At the LDA level, AgPdTi<sub>2</sub> (Pmm2, no. 25) (remark: doubtful) shows a magnetic moment of 0.00 μB/atom. According to GGA-PBE, FeB-type MnB ([100] axis strained by +2%, remaining dimensions unchanged) has a mean distance to the nearest neighbour of 1.990 Å, a shortest distance from Mn to its first shell of neighbours of 2.177 Å and a longest distance from Mn to its first shell of neighbours of 2.231 Å. According to PBE+D3(BJ), Ti<sub>2</sub>W<sub>2</sub>S<sub>7</sub>Se (Pm, no. 6) has a volume of 18.2 Å³/atom. Measurements on FeO (Fm-3m) find an ordered moment of 4.03 μB (for Fe, for the composition Fe₀.₉₉O, at 8 K, by neutron diffraction, on a powder). At the WC level, rock-salt FeO (ε<sub>biax</sub> = +1.6% in the (111) plane) shows a density of states within about 0.2 eV of the Fermi level of 0.650 states/eV per atom, a mean Fermi velocity of 2.989 10⁵ m/s, a spin polarisation near the Fermi level of -91.83 % and a largest spin moment on one atom of 3.574 μB. At the revPBE level, Co<sub>3</sub>FeY<sub>2</sub>B<sub>4</sub> (C222, no. 21) shows a density of states within about 0.2 eV of the Fermi level of 0.420 states/eV per atom. Measurements on Na3Sb (P63/mmc) at ambient pressure find a volume of 29.48 Å³/atom (diffraction). At the r²SCAN level, Na3As-type Na<sub>3</sub>Sb (P = 4 GPa) shows a volume of 25.3 Å³/atom. According to r²SCAN, LiNaSe<sub>2</sub> (P-3m1, no. 164) has a volume of 22.6 Å³/atom. According to SevenNet-l3i5 (machine-learned potential), Ru<sub>4</sub>Cu<sub>3</sub>BaO<sub>12</sub> (Im-3, no. 204) has a volume of 10.8 Å³/atom. In the lab, PbTe (Fm-3m) shows a band gap of 0.32 eV (298 K). At the GW (G0W0 from PBE) level, altaite (PbTe) shows a calculated band gap of 0.95 eV. According to GGA-PBEsol, a 2D sheet of SnTaSe<sub>4</sub> (under an in-plane biaxial strain of +1.2%) has a mean distance to the nearest neighbour of 2.627 Å, a height between the outermost atoms of 3.400 Å, a shortest distance from Ta to its first shell of neighbours of 2.576 Å and a longest distance from Ta to its first shell of neighbours of 2.622 Å. According to GGA-PBEsol, Re<sub>2</sub>N<sub>3</sub>F<sub>3</sub> (C2, no. 5) (+0.75% [001] uniaxial strain) has an energy relative to the unstrained cell of 0.222 meV/atom and a uniaxial stress, positive in tension of 0.997 GPa. At the PET-MAD-S 1.6 (machine-learned potential) level, Bi<sub>4</sub>TeSe<sub>3</sub> (R-3m, no. 166) shows a lowest optical phonon at the zone centre (negative if imaginary) of 36.74 cm⁻¹.